Computed values

Cd4HgSe2Te3 in Imm2, #44 / PBEsol / ΔEf -0.40 eV atom⁻¹
AgAuCu2Sn8 in I4/mmm, #139 / PBEsol / bulk modulus B 72 GPa
BrF5 (bromine pentafluoride) in Cmc2_1, #36 / rVV10 (remark: doubtful: it relaxed to a cell whose proportions differ from the given one's by over 8%; without LO-TO splitting) / highest optical phonon frequency at Γ 605 cm⁻¹
W8Al3C in P422 / r2SCAN / ΔEf 0.29 eV atom⁻¹
OsTlOCl4 in C2/m, #12 / rVV10 / DOS near EF (about ±0.2 eV) 0.536 states/eV per atom
vacancy-ordered double perovskite cesium zirconium bromide / LAK / calculated Eg (direct) 3.203 eV; vs lab value: Cs2ZrBr6 (Fm-3m): optical gap = 3.76 eV (nanostructure, UV-visible absorption onset)
PdAuNiSn2 in P3m1, +1% biaxial strain in the (10-10) plane, other dimensions held / HSE06 / DOS near EF (about ±0.2 eV) 0.275 states/eV per atom / strain energy Es 3.020 meV atom⁻¹ / avg. in-plane stress (+ = tension) 2.525 GPa
NaLi3Sr2Se4 in Cm, #8 / r2SCAN / calculated Eg (direct) 3.563 eV
SrRuCuSi2 in I-4m2, #119 / r2SCAN / ΔEf -0.47 eV atom⁻¹
ZnAlGaSe4 in I-4, #82 / PBEsol / static εr 10.0
PtSnTe3S in P3m1, #156 / HSE06+D3(BJ) / lowest zone-centre optic mode frequency (negative when imaginary) 43.26 cm⁻¹
HfNiSi in P4/nmm, #129 / r2SCAN / ΔEf -0.86 eV atom⁻¹
LiTiRuBi in F-43m, #216 / r2SCAN / ΔEf -0.34 eV atom⁻¹
Ba2AuAs in R-3m, #166 / PBEsol / lowest zone-centre optic mode frequency (negative when imaginary) 57.38 cm⁻¹ / orientation-averaged phonon thermal conductivity at room temperature 1.168 W/(m K) / 300 K lattice thermal conductivity (LTC) transverse to the c axis 1.226 W/(m K) / phonon thermal conductivity along the c-axis at room temperature 1.052 W/(m K) / isotropic average of the lattice thermal conductivity tensor at room temperature in the absence of isotopic disorder 1.169 W/(m K)
BaSrPd4Sn4 in P-1 / PBEsol / ΔEf -0.73 eV atom⁻¹
HfCu2 in P6/mmm, #191, +2.25% (0001) biaxial strain / PBEsol / DOS near EF (about ±0.2 eV) 0.552 states/eV per atom / mean magnitude of the group velocity on the Fermi surface 4.525 10⁵ m/s / avg. in-plane stress (+ = tension) 5.212 GPa